r2SCAN meta-GGA run on SiB4CO6 (F-43m, cubic) finished: average volume per atom = 7 Å^3/atom
r2SCAN meta-GGA run on La4Zn5P (P2/m, monoclinic) finished: average volume per atom = 25 Å^3/atom
r²SCAN+rVV10 run on NiVTeS3 (P3, trigonal) finished: average volume per atom = 19 Å^3/atom
HSE06 hybrid DFT run on CuMoF5 (C2/c, monoclinic) finished: average volume per atom = 14 Å^3/atom
r²SCANh run on Y2Zr2O7 (P-1) finished: average volume per atom = 13 Å^3/atom
r²SCANh run on AgSbO3 (C2/m, monoclinic) finished: average volume per atom = 14 Å^3/atom [measured: AgSbO3 (Fd-3m): volume 13.44 Å³/atom (298 K, diffraction)]
r²SCAN+rVV10 run on Ag2Ta2Se5 (P21/m, monoclinic) finished: average volume per atom = 22 Å^3/atom
DFT (PBEsol) run on VWSi2 (Pmn21, orthorhombic) finished: average volume per atom = 13 Å^3/atom
r2SCAN meta-GGA run on Ti2Zn3Sn (I41md) finished: average volume per atom = 16 Å^3/atom
r2SCAN meta-GGA run on Y5Fe2Ni (P3m1, trigonal) finished: average volume per atom = 26 Å^3/atom
r2SCAN meta-GGA run on BaTiO (Cmcm, orthorhombic) finished: average volume per atom = 26 Å^3/atom
r2SCAN meta-GGA run on In2Ge (P21/m, monoclinic) finished: average volume per atom = 25 Å^3/atom